Calculated properties

Zn4CdS3Te2 [R3m], +1.5% biaxial strain in the (11-20) plane, other dimensions held by Stillinger-Weber (force field) => lowest Γ-point phonon frequency excluding acoustic modes (imaginary reported as negative) 35.77 cm⁻¹
Y6C3Se2S [C2/m], at 4.5 GPa by vdW-DF3-opt1 => volume 18.5 Å3/atom
Hg2GeSiAs4 [I-42m], on the lattice of Cd2GeSiAs4 by BEEF-vdW => density of states within about 0.2 eV of the Fermi energy 0.284 states/eV per atom
Au3Cr [Pm-3m] by hybrid DFT (HSE06) => total magnetic moment per atom 1.18 μB/atom
ZnMgO2 [R3m], -1% biaxial strain in the (0001) plane by WC => theoretical bandgap energy 1.64 eV; vs measured: Mg0.5Zn0.5O (alloy): band gap = 4.5 eV (film, metastable solid solution)
SnZn2SiSbP3 [P1] by DFT-PBEsol => directional harmonic mean hole mass ⟨1/mh*⟩⁻¹ 0.177 mₑ, VRH shear modulus G 39.84 GPa, polycrystalline Young's modulus (Hill) 100.8 GPa, highest phonon frequency at q = 0 for the cell used in the calculation 446.0 cm⁻¹, excess enthalpy over a mechanical mixture of I-4 Zn2SnSiP4 and I-4 Zn2SnSiSb4 34.04 meV per atom, Poisson's ratio (Voigt–Reuss–Hill average) 0.266
ZrHfGe2Sb2 [Imma] by PET-OMAD-S (machine-learned potential) => volume 20.4 Å3/atom
Li3NbS3Te [R3m], +1% biaxial strain in the (0001) plane by DFT (r2SCAN) (remark: without LO-TO splitting) => ω_max(Γ) 475 cm⁻¹
CuRuMo3Nb3 [Pmm2] by DFT (r2SCAN) => volume 15.8 Å3/atom
Al6Ga3Zr2Hf [Fmmm] by MACE-MPA-0 (machine-learned potential) => volume 17.1 Å3/atom
In3As2Sb [P31m] by PET-OMat-S (machine-learned potential) => B0 41 GPa
LiTiRhPb [F-43m], at 5 GPa by r²SCAN+rVV10 => volume 15.3 Å3/atom
CaAg2Sn [Fm-3m] by DFT-PBEsol (remark: doubtful) => average electron speed at the Fermi level 9.392 10⁵ m/s
In8P7As [P3m1] by DFT (r2SCAN) => mass density 4.815 g/cm³, average nearest-neighbor distance ⟨dNN⟩ 2.564 Å, a-axis length 4.186 Å, unit cell dimension c 27.50 Å, mean In-site bond distance (CN = 4) 2.569 Å
AlNiPtCo2Si [I212121] by DFT (r2SCAN) => density of states within about 0.4 eV of the Fermi energy 0.836 states/eV per atom
AuPtAl2Ba [I4mm] by rMS-RPBEl => formation enthalpy -0.78 eV per atom
Ni2CoPt6Mg3 [C2/m] by r²SCAN+rVV10 => formation enthalpy -0.48 eV per atom
YGaO2S [P4mm], on the lattice of YAlO2S by DSH => theoretical bandgap energy 4.56 eV
Hg2CdMg3Se2Te4 [P1] by r²SCAN+D3(BJ) => formation enthalpy -0.75 eV per atom
CdCu2SiSSe3 [Cm] by DFT (r2SCAN) => conduction-band effective mass 0.13 mₑ
BaSnF6 [R-3] by hybrid DFT (HSE06) => volume 15.3 Å3/atom
Ba3NiO4 [R-3c], +2.4% uniaxial strain along [11-20], other dimensions held by DFT-PBEsol (remark: without LO-TO splitting) => ω_max(Γ) 590 cm⁻¹
Al3P2As [I-4m2], +1% biaxial strain in the (001) plane by DFT-PBEsol => volume 21.4 Å3/atom
CdCN2 [R-3m] by MS-B86bl => volume 13.8 Å3/atom; vs measured: volume = 13.10 Å³/atom (diffraction)